Calculations on Hf2TiTe6 (C2/m) (+2% biaxial strain in the (100) plane) with r2SCAN+D3(BJ) yield a density of states N(E) averaged over approximately EF ± 0.2 eV of 0.255 states/eV per atom, a total energy per atom referenced to zero strain of 3.018 meV atom⁻¹ and a mean in-plane stress (negative in compression) of 0.778 GPa.
With r2SCAN-L, we obtain for YPd2Mg3 (P6/mmm) a density of states N(E) averaged over approximately EF ± 0.2 eV of 0.569 states/eV per atom.
Calculations on RuAl3 (P63/mmc) with DFT (PBEsol) yield an elastic tensor component C33 of 298.4 GPa, an elastic tensor component C44 of 61.00 GPa, a Poisson's ratio (Voigt–Reuss–Hill average) of 0.280, a longitudinal sound speed in the polycrystalline material of 7.091 km/s, an aggregate shear-wave velocity VS of 3.921 km/s and a Debye temperature derived from elastic moduli of 525.3 K.
With r2SCAN meta-GGA, we obtain for CaSO4 (I41/a) (on the lattice of CaSeO4) a CBM effective mass of 0.49 m₀.
With HSE06 hybrid DFT, we obtain for wurtzite CdO (+2% uniaxial strain along [11-20], other dimensions held) a theoretical min. direct gap of 1.103 eV. Experiment gives unstrained CdO (rock salt, Fm-3m) a smallest direct gap of 2.3 eV.
Calculations on Cr7Te8 (C2/m) with DFT (PBEsol) yield a net magnetization of 1.56 μB per atom.
With PET-MAD-S 1.6 (machine-learned potential), we obtain for CoNi5S8 (F-43m) an average volume per atom of 14.6 Å³/atom.
Calculations on Ta2Ti2S6TeSe (Cm) with PET-OMAD-S (machine-learned potential) yield a B0 of 30 GPa.
With DFT-LDA, we obtain for TiHf2NbO8 (C222) a density of states N(E) averaged over approximately EF ± 0.4 eV of 0.541 states/eV per atom, a spin polarization ratio near the Fermi energy of 27.68 % and a largest local magnetic moment (spin contribution) of 0.367 μ_B.
With BEEF-vdW, we obtain for Zr4TaN4 (I4/m) (+2% biaxial strain in the (001) plane) a density of states N(E) averaged over approximately EF ± 0.2 eV of 0.368 states/eV per atom, a total energy per atom referenced to zero strain of 16.51 meV atom⁻¹ and a mean in-plane stress (negative in compression) of 9.747 GPa.
Calculations on Rh4NiAg5 (P3m1) with PET-OMat-S (machine-learned potential) (remark: without LO-TO splitting) yield a highest Γ-point phonon frequency of 251 1/cm.
Calculations on CsCa2BiO5 (Immm) with r2SCAN meta-GGA (remark: doubtful: two programs disagree under PBEsol) yield a theoretical min. direct gap of 1.871 eV.
With r2SCAN0, we obtain for CaH2 (Fm-3m) (+0.5% biaxial strain in the (001) plane) an average volume per atom of 13.4 Å³/atom. As measured, unstrained CaH2 (Pnma) has a volume of 12.23 Å³/atom (293 K, diffraction).
With r2SCAN meta-GGA, we obtain for La4Cu4O4SSe3 (P4mm) (-0.8% uniaxial strain along [110]) an average volume per atom of 17.8 Å³/atom.
With rev-vdW-DF2, we obtain for BScN2 (P-3m1) (remark: without LO-TO splitting) a highest Γ-point phonon frequency of 1460 1/cm.
Calculations on C14H16Cu2N8S4 (P-1) with rVV10 yield a minimum optical phonon frequency ω_min at the Γ point (imaginary modes negative) of 51.67 1/cm.